Compound  Symmetry  System  Theory  Result  observed
orthorhombic B2 Co3 Zn2  Cmmm  ferromagnetic order  PBEsol  computed band gap 0.0 eV  -
tetragonal Co2 Mg1 Sn1  P4/mmm  -  PBEsol  bulk elastic modulus 144 GPa  -
trigonal Cr1 F6 Mg1 Rb1  P312  -  HSE06  total magnetic moment per atom 0.3 Bohr magnetons per atom  -
rhombohedral Bi2 Na1 O6 Ta1  R3  R3 site ordering, fraction of unlike pairs = 29%  r2SCAN  mean atomic volume 14 Å³/atom  -
tetragonal Pt5 Si1 Zn1  P4/mmm  -  SG4  computed band gap 0.0 eV  -
orthorhombic Ag2 O2 Pd1  Immm  biaxially strained by -1% in the (010) plane  r2SCAN+rVV10  E_strain 1.520 meV atom⁻¹; average in-plane normal stress (+ tensile, − compressive) -1.715 GPa  -
CaF2-type PtAl2  -  -  HSE12s  mean atomic volume 17 Å³/atom  volume 17.20 Å³/atom (diffraction)
trigonal Mg1 Pb1 S2  P3m1  P = 4 GPa  AM05  mean atomic volume 26 Å³/atom  -
trigonal Pb1 Sn1 Te4 Zn2  P3m1  -  r2SCAN  CBM effective mass 0.54 m_0  -
Rb2Cu2STe  Amm2  -  r2SCAN  CBM effective mass 0.37 m_0  -
cubic Ga3 Pu1  Pm-3m  -  r2SCAN  mean atomic volume 19 Å³/atom  -
cubic Cu  Fm-3m  uniaxial strain ∥ [001]: -1.5%  WC  density of states N(E) averaged over approximately EF ± 0.2 eV 0.291 states/eV per atom; average electron speed at the Fermi level 11.18 10⁵ m/s  -